Formula & Symmetry & Case & Theory & Result & observed \\
\hline
Ti3Mo2N5 & P63/mmc & - & r²SCAN & density 6.93 g cm⁻³; atomization energy per atom 6.21 eV atom⁻¹; N(EF) 0.496 per eV per atom & - \\
PdInTe4 & P-1 & - & r2SCAN+rVV10 & density 7.39 g cm⁻³; formation energy with respect to competing phases 57 meV atom⁻¹; atomization energy per atom 3.15 eV atom⁻¹; N(EF) 0.39 per eV per atom & - \\
Ag2SnTe2S & Cmc21 & - & r2SCAN+rVV10, averaged at 300 K & mean hole effective mass mh* 1.10 mₑ & - \\
Be2GaPN4 & Pc & - & HSE06 & calculated minimum direct band gap 6.59 eV; calculated E_gap with SO coupling 6.52 eV & - \\
V2O3(SO4)2 & C2 & - & HSE06 & calculated minimum direct band gap 2.54 eV & - \\
Cu2MgGeSe4 & Pmn21 & - & r²SCAN & elastic shear modulus 25 GPa; Young modulus 65 GPa & - \\
Ta5NbIr4Pt2Al4Sb2 & Amm2 & - & r²SCAN & volume 17.2 Å^3/atom & - \\
Cu3PSe3S & Pmn21 & - & HSEsol & ΔHf -0.32 eV atom⁻¹ & - \\
TiZn16Sn15As8P24 & P1 & - & r2SCANh & calculated E_gap with SO coupling 1.51 eV; density 4.75 g cm⁻³; formation energy with respect to competing phases 22 meV atom⁻¹ & - \\
Cu2FeSiS4 & Pmn21 & - & r²SCAN & volume 17.9 Å^3/atom & - \\
CeMn7Pt24 & Pm-3m & - & r²SCAN & volume 15.3 Å^3/atom & - \\
distorted inverse spinel LiCuVO4 & - & - & r2SCAN+U & volume 10.1 Å^3/atom & volume 10.26 Å³/atom (diffraction) \\
YCuP2S6 & P21 & - & r²SCAN & net spin moment 0.00 μB per atom & - \\
GeWO4 & P213 & - & r²SCAN & calculated Eg 4.01 eV & - \\
LiTlBaMgMoO4(PO4)2 & P-3 & - & HSE06 & calculated Eg 4.31 eV & - \\
LuCo2B2 & I4/mmm & (001) face, alternative slab cut, spin polarization off & r²SCAN & vacuum work function 2.13 eV & - \\